First-principles data

Calculations on NaCaP (space group P4/nmm, tetragonal) with LDA yield a formation energy per atom of -0.73 eV/atom.
Calculations on Zr<sub>2</sub>Co (space group I4/mmm, tetragonal) with r²SCAN yield a formation energy per atom of -0.21 eV/atom. Experimentally, Zr2Co (I4/mcm) has a formation enthalpy of -79.3 kJ/mol (by direct synthesis calorimetry).
Calculations on TaV2W3 (space group Amm2) with r2SCAN+SOC yield a formation energy per atom of -0.04 eV/atom.
With vdW-DF-C09, we obtain for La<sub>2</sub>IrAg (space group P2<sub>1</sub>/m, monoclinic) a formation energy per atom of -0.49 eV/atom.
With HSE06, we obtain for Al<sub>2</sub>GaBAs<sub>4</sub> (space group Pmm2, orthorhombic) a formation energy per atom of -0.33 eV/atom.
Calculations on TaNbMo2 (space group F-43m) with rSCAN yield a formation energy per atom of -0.09 eV/atom.
With PBEsol+D3(BJ), we obtain for CdPbSSe (space group P3m1, trigonal) a formation energy per atom of -0.41 eV/atom.
With PBEsol, we obtain for Ga<sub>2</sub>Al<sub>2</sub>PSb<sub>3</sub> (space group Cm, monoclinic) a formation energy per atom of -0.17 eV/atom.
Calculations on CaIn<sub>2</sub>TiO<sub>6</sub> (space group R3, rhombohedral) with r2SCAN+D3(BJ) (remark: doubtful: it includes the strain energy of another functional's geometry) yield a formation energy per atom of -2.59 eV/atom.
Calculations on Rb<sub>2</sub>ZnSnTe<sub>4</sub> (space group I-42m, tetragonal) with r²SCAN yield a formation energy per atom of -0.79 eV/atom.
Calculations on Sn2Sb3As3 (space group Fmm2) with r2SCAN+SOC yield a formation energy per atom of 0.02 eV/atom.
With LDA, we obtain for CsKMg<sub>2</sub>Sb<sub>2</sub> (space group P4mm, tetragonal) a formation energy per atom of -0.63 eV/atom.